Calculated properties

According to HSE06@PBE, the (001) face of rock salt lead telluride [Fm-3m] (6.6 Å film) has a calculated E_gap of 1.67 eV. In the lab, bulk PbTe (NaCl type, Fm-3m) shows a band gap of 0.29 eV (at L).

According to PBEsol, cubic K2NaCoF6 [F-43m] has a maximum local spin moment of 3.103 Bohr magnetons.

According to PBE, orthorhombic HfTiGe2O8 [Immm] has a mean electronic dielectric constant ε∞ of 5.347 and an isotropically averaged refractive index n(λ → ∞) of 2.312.

According to r2SCAN+D3(BJ), a sheet of γ-indium monoselenide [R3m] (3 layers) has a calculated direct gap Eg,dir of 1.189 eV. Measurements on bulk InSe (rhombohedral, R3m) find a smallest direct gap of 1.35 eV.

At the PBEsol level, the (110) face of tetragonal Ta5As4 [I4/m] (6.9 Å film) shows an E_surf of 1.15 J/m2.

According to r2SCAN, substitutional Tl on the In site in hexagonal InAl3C3 [P-6m2] (1 in 4) (remark: doubtful: it includes the strain energy of another functional's geometry) has an energy of substitution of 0.55 eV.

At the r2SCAN+D3(BJ) level, a sheet of triclinic Sn3Se2S4 [P-1] (1 layer) shows an ionization energy of 6.79 eV.

According to PET-OMat-S+D3(BJ) (machine-learned potential), monoclinic MoWS4 [Cm] has an average volume per atom of 17.6 Å³/atom.

At the SevenNet-0 (machine-learned potential) level, orthorhombic HfZrAl6 [Cmcm] shows a polycrystalline transverse sound velocity of 2.362 km/s and a Debye temperature derived from elastic moduli of 306.3 K.

At the PBE level, substitutional Li on the Be site in alpha-beryllium oxide (under +2.4% of biaxial strain in the (0001) plane, 6.25% Li) shows a lattice parameter a of 2.779 Å, a cell length c of 4.392 Å, an average nearest-neighbor distance at the 4-coordinate dopant site of 1.873 Å and a per-atom volume change ΔV/V0 of 0.545 %.

At the PBEsol level, monoclinic In6AlGaN8 [Cm] (remark: doubtful: the gap is so narrow that the bands may be inverted) shows a harmonic mean of the directional hole effective masses of 0.108 m0.

According to SevenNet-0 (machine-learned potential), rhombohedral LuBiAl2O6 [R3] has a formation energy from the elements of -2.71 eV per atom.

According to PBE, trigonal TaWMo3P5 [P3m1] has a density of states N(E) averaged over approximately EF ± 0.4 eV of 0.411 states/eV per atom.

At the PBE level, orthorhombic TiIrSi2 [Pmc21] shows a formation energy from the elements of -0.49 eV per atom.

At the PET-MAD-S 1.6 (machine-learned potential) level, the (100) surface of Ca4P2O [I4/mmm] (4.5 Å film) shows an E_surf of 0.80 J/m2.

At the LDA (VWN) level, 2H-tungsten disulfide shows a harmonic mean of the directional hole effective masses of 0.684 m0. Experimentally, WS2 (single layer, P63/mmc) has a hole mass of 0.39 m_e (monolayer, film, 300 K, parabolic fit of ARPES bands).